According to r²SCAN, MgCuAu6 in P4/mmm has a R at λ = 450 nm of 48 %, a R at λ = 550 nm of 54 %, a R at λ = 633 nm of 84 % and a R at λ = 650 nm of 86 %. According to r2SCAN+rVV10, C14H16CoO9 in P-1 has a ⟨V_Bader⟩(Co) of 9.3 Å3, a ⟨V_Bader⟩(H) of 4.5 Å3, a ⟨V_Bader⟩(C) of 8.9 Å3 and a ⟨V_Bader⟩(O) of 14.8 Å3. According to r²SCAN, YScRu₂ in Fm-3m, #225 has an Y 4d contribution to N(E_F) in states per eV per Y atom of 0.41, a Sc 3d contribution to N(E_F) in states per eV per Sc atom of 0.35 and a Ru 4d contribution to N(E_F) in states per eV per Ru atom of 0.66. According to r²SCAN, YSc₃P₃ in P2₁3, #198 has a bulk elastic modulus of 98 GPa. At the r²SCAN level, Sr₂Pd₃AuGe₄ in P-4m2, #115 shows a number of electrons in occupied 4p states per Ge atom of 3.1 and a band center ε_4p − E_F of occupied Ge states of -3.01 eV. At the HSE level, CaAgSbTe₃ in P2₁/m, #11 shows a calculated E_g (direct) of 1.34 eV, a calculated band gap including spin-orbit coupling of 0.96 eV and a calculated E_g^dir (with SOC) of 1.02 eV. According to r²SCAN, Cs₂GaH₃P₄O₁₄ in P2₁/c, #14 has a V/N of 14 Å³ per atom. Experimentally, it has a volume of 14.11 Å³/atom (diffraction). At the r2SCAN+U level, BaCo₂(PO₄)₂ in P-3, #147 shows a conduction-band effective mass parallel to the ab plane of 6.0 m₀. At the r²SCAN level, Sr₄GaON₃ in Pbca, #61 shows an average partial charge on strontium by Bader partitioning of 1.46 e, an average partial charge on gallium by Bader partitioning of 1.19 e, an average partial charge on oxygen by Bader partitioning of -1.55 e and an average partial charge on nitrogen by Bader partitioning of -1.83 e. According to r2SCAN+U, Fr₂RbFeF₆ in Fm-3m, #225 has a paramagnetic Curie temperature θ_p of -1.0 K. According to r²SCAN, Fe₆ZnGe₆ in P6/mmm, #191 has an abs. cross section per particle volume (small sphere in water, 400–700 nm) of 11 μm²/μm³ and an abs. cross section per particle volume (small sphere in water, 700–1350 nm) of 3.8 μm²/μm³. According to r²SCAN, NbMoRhPt in Pmmm, #47 has an ε″ (interband, 3 eV) of 24 and an ε″ (interband, 5 eV) of 12. According to r2SCAN+rVV10, ScPSe₂S₂ in P-1, #2 has a barycentre of the filled part of the S 3p band referenced to the valence band edge E_v of -2.76 eV. According to r²SCAN, Sc4Au2ZnGa in R-3m has a heat of formation of -0.7 eV atom⁻¹. According to r2SCAN+rVV10, CsH₂TeCl₈ in P-1, #2 has a H 1s contribution to N(E_F) in states per eV per H atom of 0.002, a Te 5s contribution to N(E_F) in states per eV per Te atom of 1.74, a Te 5p contribution to N(E_F) in states per eV per Te atom of 0.005 and a Cl 3p contribution to N(E_F) in states per eV per Cl atom of 0.82. At the r2SCAN+rVV10 level, SrCI in C2/m, #12 shows a C–C nearest-neighbor distance of 1.25 Å, a minimum strontium–carbon bond distance d_min of 2.79 Å and a minimum strontium–iodine bond distance d_min of 3.25 Å. According to r2SCAN+rVV10, Ca₂ZrSe₄ in Pbam, #55 has a ⟨V_Bader⟩(Ca) of 14.1 Å3, a ⟨V_Bader⟩(Zr) of 13.6 Å3 and a ⟨V_Bader⟩(Se) of 34.5 Å3. According to r²SCAN, K3LiPb2Sn2 in Cmcm has a tin electric field gradient (V_zz) of 6.36 ×10²¹ V/m² and an asymmetry parameter η of the Sn EFG tensor of 0.61. At the r2SCAN+rVV10 level, BaPbSe2 in Pmm2 shows a barycentre of the filled part of the Se 4p band referenced to the valence band edge E_v of -1.39 eV. According to r²SCAN, Y₂W₃Si₄ in P2₁/c, #14 has a shear modulus of 110 GPa, a modulus of elasticity of 272 GPa, a Poisson's ratio (μ) of 0.24, a volumetric mass density of 9.32 g/cm3, a bulk modulus (K) of 176 GPa and a universal anisotropy of 0.09. At the r2SCAN+rVV10 shifted to the HSE06 gap level, AgHg2InS4 in I-42m shows an ordinary refractive index at 589 nm of 2.76 and a RI at 589 nm (along c) of 2.70. According to r2SCAN+rVV10 shifted to the HSE06 gap, TlCdPS4 in P21/m has a calculated offset of the absorption onset above the band gap of 0.68 eV, an optical absorption edge at 10 μm⁻¹ (direct transitions only) of 3.36 eV, a direct-transition absorption coefficient α(589 nm) of 0.00 per μm and a photovoltaic efficiency limit of a 0.5 μm film from direct optical transitions of 6.1 %. According to r²SCAN, YIrGa₃ in P2₁/m, #11 has a number of electrons in occupied 4d states per Y atom of 2.1, a band center ε_4d − E_F of occupied Y states of -2.43 eV, a number of electrons in occupied 5d states per Ir atom of 8.1, a band center ε_5d − E_F of occupied Ir states of -2.95 eV, a number of electrons in occupied 4s states per Ga atom of 1.1 and a band center ε_4s − E_F of occupied Ga states of -6.72 eV. At the r²SCAN level, Sr₃Cu₂Ga₉ in Immm, #71 shows an ε″ (interband, 0.5 eV) of 55, an ε″ (interband, 0.75 eV) of 48, an ε″ (interband, 1 eV) of 48, an ε″ (interband, 1.25 eV) of 43, an ε″ (interband, 1.5 eV) of 34 and an ε″ (interband, 2 eV) of 23. According to r2SCAN+rVV10, C₄H₁₁N₂O₆P in P2₁, #4 has an electron effective mass of 4.90 m₀. According to r²SCAN, Sc2TiB6 in P6/mmm has a L* of 73, an a* coordinate in CIELAB color space of -6, a b* coordinate in CIELAB colour space of 1 and a C* of 6. At the r2SCAN+rVV10 level, C7H10N2O5 in P21 shows a number of electrons in occupied 2p states per C atom of 2.5, a barycentre of the filled part of the C 2p band referenced to the valence band edge E_v of -5.18 eV, a number of electrons in occupied 1s states per H atom of 0.5, a barycentre of the filled part of the H 1s band referenced to the valence band edge E_v of -5.93 eV, a number of electrons in occupied 2p states per O atom of 4.7 and a barycentre of the filled part of the O 2p band referenced to the valence band edge E_v of -3.58 eV. According to r²SCAN, Hf₄NiPt in I422, #97 has a real part ε_1 of the complex permittivity for 633 nm light of -5.7 and an imaginary part of the relative permittivity at 633 nm of 20. At the r²SCAN level, BaAg₂Sn₂ in I4/mmm, #139 shows an ε″ (interband, 0.5 eV) of 30, an ε″ (interband, 0.75 eV) of 35, an ε″ (interband, 1 eV) of 26, an ε″ (interband, 1.25 eV) of 15, an ε″ (interband, 1.5 eV) of 11 and an ε″ (interband, 2 eV) of 9.4. At the r2SCAN shifted to the HSE06 gap level, ErPaMoO₆ in P4₂nm, #102 shows an ordinary refractive index at 589 nm of 2.33 and a RI at 589 nm (along c) of 2.46. At the r2SCAN+rVV10 level, La4CuAu2Sb8 in I-42m shows a magnitude of the Cu quadrupole coupling constant of 4.23 MHz and a highest pure quadrupole resonance frequency of copper of 2.11 MHz. According to r²SCAN, SrHfF₆ in Cmme, #67 has a V/N of 14 Å³ per atom. Measurements on SrHfF6 (P21/c) find a volume of 15.94 Å³/atom (293 K, diffraction).